DFT results

Al9 Ca2 Ir3 (No. 63) | r²SCAN, quasi-harmonic to first order | mean linear thermal expansion at 300 K by r2SCAN: 9.3 10⁻⁶/K | mean linear thermal expansion from 300 to 1000 K by r2SCAN: 10.0 10⁻⁶/K | mean Grüneisen parameter at 300 K by r2SCAN: 1.46 | thermal pressure coefficient at 300 K by r2SCAN: 3.23 MPa/K
F1 O2 Pb1 Sc1 (No. 99) | DFT-HSE06 | calculated least direct gap: 3.85 eV
C2 Na3 Pd1 (No. 162) | DFT-r2SCAN | energy of formation: 0.01 eV per atom
P2 Sn1 Y1 (No. 123) | DFT-r2SCAN | net moment: 0.00 μB per atom
Pb1 Pd2 Y2 (No. 127) | DFT-PBE | energy of formation: -0.84 eV per atom
BIT (Bi4Ti3O12) (No. 9) | DFT-r2SCAN | volume: 12.9 Å³ per atom [lab value: Bi4Ti3O12 (Fmmm): volume 12.97 Å³/atom (diffraction)]
WP (P-6m2) | DFT-PBEsol | resistivity at 300 K: 9.7 μΩ cm [lab value: WP (orthorhombic MnP-type (B31), Pnma): resistivity 40 μΩ cm (single crystal, 295 K, four-probe resistivity)]
Ga1 Rh1 Ti1 (No. 216) | r²SCAN, from the optical spectrum | plasma energy of the free electrons: 3.90 eV
Al1 In1 Si2 Te6 (No. 146) | r²SCAN+rVV10 | hole mass in the heaviest direction: 1.65 mₑ | holes' distance to the next band at their edge: 0.40 eV | electrons' least distance to the next band, among the states near their edge: 0.60 eV | holes' least distance to the next band, among the states near their edge: 0.00 eV | complexity factor of the electrons: 7.9
La1 O1 P1 Tc1 (No. 129) | DFT-r2SCAN | volume: 17.8 Å³ per atom
Nb2CAs MAX phase | DFT-r2SCAN | root-mean-square Fermi velocity: 6.71 10⁵ m/s
Ba1 Ga1 Na1 Ni1 (No. 63) | DFT-r2SCAN | energy of formation: -0.24 eV per atom
MgCu2-type ScAl2 | DFT-r2SCAN | density: 3.05 g/cm³ | energy above competing phases: -50 meV/atom | cohesive energy: 4.27 eV/atom | states at Fermi level: 0.57 per eV per atom [lab value: density 3.017 g/cm³ (X-ray density)]
Ag1 Li1 Te1 (No. 62) | r²SCAN+rVV10 | net moment: 0.00 μB per atom
Li1 Se1 Tl1 (No. 62) | a calculation of effective masses (r²SCAN on HSE06+D3's structure, without spin-orbit coupling) | mean hole mass: 0.46 mₑ | density-of-states mass of the electrons: 0.64 mₑ | electron mass in the lightest direction: 0.24 mₑ | electron mass in the heaviest direction: 0.67 mₑ | electrons' distance to the next band at their edge: 0.00 eV | density-of-states mass of the holes: 0.88 mₑ
I2 Pb3 Se3 Sn1 (No. 156) | DFT-HSE06 | calculated band gap: 1.08 eV
Ca1 Pt1 Si1 (No. 62) | r²SCAN+rVV10, for the best-conducting or the mean polarisation | energy of the lowest plasmon for the best-conducting or the mean polarisation: 15.65 eV
Ac1 Se1 Te1 (No. 100) | r²SCAN+rVV10 | energy of formation: -1.91 eV per atom
ScTi2Nb3In2 (P4/mmm) | r²SCAN+rVV10 | energy of formation: -0.24 eV per atom
Ge1 Li2 Pb1 S4 (No. 65) | DFT-r2SCAN | energy of formation: -0.73 eV per atom
Cu1 Ge1 P3 Si1 (No. 9) | r²SCAN+rVV10 | density: 3.89 g/cm³ | energy above competing phases: 0 meV/atom | cohesive energy: 4.15 eV/atom
K2Cd3Tl (R-3m), species: O2 | DFT-r2SCAN | energy given off on taking up O2: 6.80 eV per molecule | mass that the first step takes up as O2: 0.8 %
Cs2Te3 (Cmc21) | DFT-r2SCAN | energy of formation: -0.92 eV per atom
Ag2 Ca2 Pd1 Zn4 (No. 12) | PET-OMat, Reuss's bound at 300 K (on a structure that the potential relaxed and DFT didn't) | Reuss bulk modulus at 300 K by a learned potential: 54 GPa